{"compound": "YSc2N3", "space_group": "P-3m1", "method": "PBE", "remark": "without LO-TO splitting", "top optical phonon [cm-1]": 606}
{"compound": "Al2TeSe", "space_group": "R3m", "method": "PBE+D3(BJ)", "static permittivity": 9.5}
{"compound": "Sn6S5Se", "space_group": "P-3m1", "method": "PBEsol", "remark": "doubtful: the gap is so narrow that the bands may be crossed or inverted", "calculated smallest direct gap [eV]": 0.039}
{"compound": "GeSi3C4", "space_group": "P3m1", "system": "ε_biax = -1% in the (0001) plane", "method": "HSE06@PBE", "calculated band gap [eV]": 2.86}
{"compound": "AlBNP", "space_group": "P3m1", "method": "PBEsol", "lowest optical phonon at the zone centre (negative if imaginary) [cm⁻¹]": 178.0}
{"compound": "W2MoO9", "space_group": "Cmmm", "method": "PBE", "energy of formation [eV/atom]": -2.04}
{"compound": "Si2CGe", "space_group": "P-4m2", "system": "[110] axis strained by +2%, remaining dimensions unchanged", "method": "r2SCAN", "mean distance to the nearest neighbour [Å]": 2.123, "shortest distance from Ge to its first shell of neighbours [Å]": 2.302, "longest distance from Ge to its first shell of neighbours [Å]": 2.315}
{"compound": "MgAgAs-type LuNiSb", "method": "AM05", "lowest optical phonon at the zone centre (negative if imaginary) [cm⁻¹]": 165.8}
{"compound": "LaZnPO", "space_group": "P4/nmm", "system": "ε_biax = -1% in the (100) plane", "method": "r2SCAN", "hole mass (harmonic mean over directions) [m_e]": 0.429, "energy relative to the unstrained cell [meV/atom]": 2.096, "mean in-plane stress, positive in tension [GPa]": -1.794}
{"compound": "Zr5FeSn3", "space_group": "P6_3/mcm", "method": "PBE", "net moment [μB/atom]": 0.00}
{"compound": "Fe2GeS2Se", "space_group": "Pc", "system": "[001] axis strained by -2.4%, remaining dimensions unchanged", "method": "GLLB-SC", "mean electron mass [m_e]": 0.99}
{"compound": "MoP (molybdenum phosphide)", "space_group": "P-6m2", "system": "ε_biax = +2% in the (10-10) plane", "method": "PBE", "remark": "without LO-TO splitting", "top optical phonon [cm-1]": 381, "expt.": "unstrained MoP (P-6m2): highest zone-centre phonon = 409 cm⁻¹ (single crystal, Raman at room temperature)"}
{"compound": "Cd2SSe", "space_group": "Cm", "method": "r2SCAN", "hole mass (harmonic mean over directions) [m_e]": 0.366}
{"compound": "NiAs-type MoN", "space_group": "P63/mmc", "method": "optB86b-vdW", "remark": "doubtful: the k-mesh, or the interpolation on it, may be too coarse", "density of states within about 0.2 eV of the Fermi level [states/eV per atom]": 0.471}
{"compound": "beta-silicon nitride", "system": "uniaxial strain ε = +1.2% along [1-100]", "method": "PBE", "calculated band gap [eV]": 4.37, "expt.": "unstrained Si3N4 (amorphous): band gap = 5.0 eV (approximate value)"}
{"compound": "Zr2CN", "space_group": "P4/mmm", "system": "uniaxial strain ε = +1.5% along [100]", "method": "vdW-DF-cx", "density of states at the Fermi level [states/eV per atom]": 0.245, "mean Fermi velocity [10⁵ m/s]": 7.936, "energy relative to the unstrained cell [meV/atom]": 3.618, "uniaxial stress, positive in tension [GPa]": 6.094}
{"compound": "SnGeS2Se2", "space_group": "Pm", "method": "r2SCAN+D3(BJ)", "remark": "doubtful", "hole mass (harmonic mean over directions) [m_e]": 0.588}
{"compound": "Ba2LaNbO6", "space_group": "Amm2", "method": "MACE-MPA-0 (machine-learned potential)", "energy of formation [eV/atom]": -3.03}
{"compound": "MgZnSc4O8", "space_group": "F-43m", "system": "uniaxial strain ε = -2.4% along [001]", "method": "PBE0", "calculated band gap [eV]": 6.10}
{"compound": "CuAu-I-type Ga2AsSb", "system": "lattice fixed to that of Al2AsSb", "method": "PET-OMat-S (machine-learned potential)", "bulk modulus [GPa]": 52}
{"compound": "Hf2Zr2WC5", "space_group": "R-3m", "system": "+0.5% biaxial strain in the (0001) plane", "method": "PBE", "density of states within about 0.2 eV of the Fermi level [states/eV per atom]": 0.227}
{"compound": "wurtzite AlAs", "space_group": "P63mc", "system": "+0.75% uniaxial strain along [1-100]", "method": "GFN1-xTB (tight binding)", "lowest optical phonon at the zone centre (negative if imaginary) [cm⁻¹]": 38.10}
{"compound": "ε-indium monoselenide", "method": "PET-MAD-S 1.6+D3(BJ) (machine-learned potential)", "shear modulus (Hill average) [GPa]": 15.46, "Young's modulus (Hill average) [GPa]": 39.40, "elastic constant C11 [GPa]": 69.36, "elastic constant C12 [GPa]": 24.10, "elastic constant C13 [GPa]": 12.66, "elastic constant C33 [GPa]": 39.00}
{"compound": "TaNbRu6", "space_group": "P4/mmm", "method": "PET-OMat-S (machine-learned potential)", "remark": "without LO-TO splitting", "top optical phonon [cm-1]": 196}
{"compound": "Li8HfO6", "space_group": "R-3", "method": "LAK", "hole mass (harmonic mean over directions) [m_e]": 1.391}
{"compound": "LaSi2TaO8", "space_group": "I-4m2", "method": "SevenNet-0+D3(BJ) (machine-learned potential)", "remark": "without LO-TO splitting", "top optical phonon [cm-1]": 1034}
{"compound": "Al2B4N3P3", "space_group": "Cm", "system": "ε_biax = -3% in the (001) plane", "method": "PBE+D3(BJ)", "lattice constant a [Å]": 13.60, "lattice constant b [Å]": 2.787, "lattice constant c [Å]": 8.666, "density [g/cm³]": 2.665, "mean distance to the nearest neighbour [Å]": 1.630, "shortest distance from P to its first shell of neighbours [Å]": 1.752}
{"compound": "cubic barium titanate", "method": "LDA", "remark": "doubtful: it includes the strain energy of another functional's geometry", "energy of formation [eV/atom]": -3.51, "expt.": "BaTiO3 (P4mm): formation enthalpy = -394.8 kcal/mol"}
{"compound": "TiSnS4", "system": "nanosheet, uniaxially strained by +3% along a shortest lattice vector, transverse dimensions unchanged", "method": "PBEsol", "remark": "doubtful: the gap is so narrow that the bands may be crossed or inverted", "calculated smallest direct gap [eV]": 0.562}
{"compound": "Zn2SnO4 (zinc orthostannate)", "space_group": "Pbam", "system": "+1% (001) biaxial strain, out-of-plane dimension fixed", "method": "PBEsol", "remark": "doubtful", "hole mass (harmonic mean over directions) [m_e]": 4.275}
{"compound": "Sn2GeSi", "space_group": "Pmm2", "system": "-1% biaxial strain in the (001) plane", "method": "PET-OMat-S (machine-learned potential)", "volume [Å³/atom]": 28.6}
{"compound": "PdNiSn8", "space_group": "C222", "method": "MACE-MPA-0 (machine-learned potential)", "remark": "without LO-TO splitting", "top optical phonon [cm-1]": 160}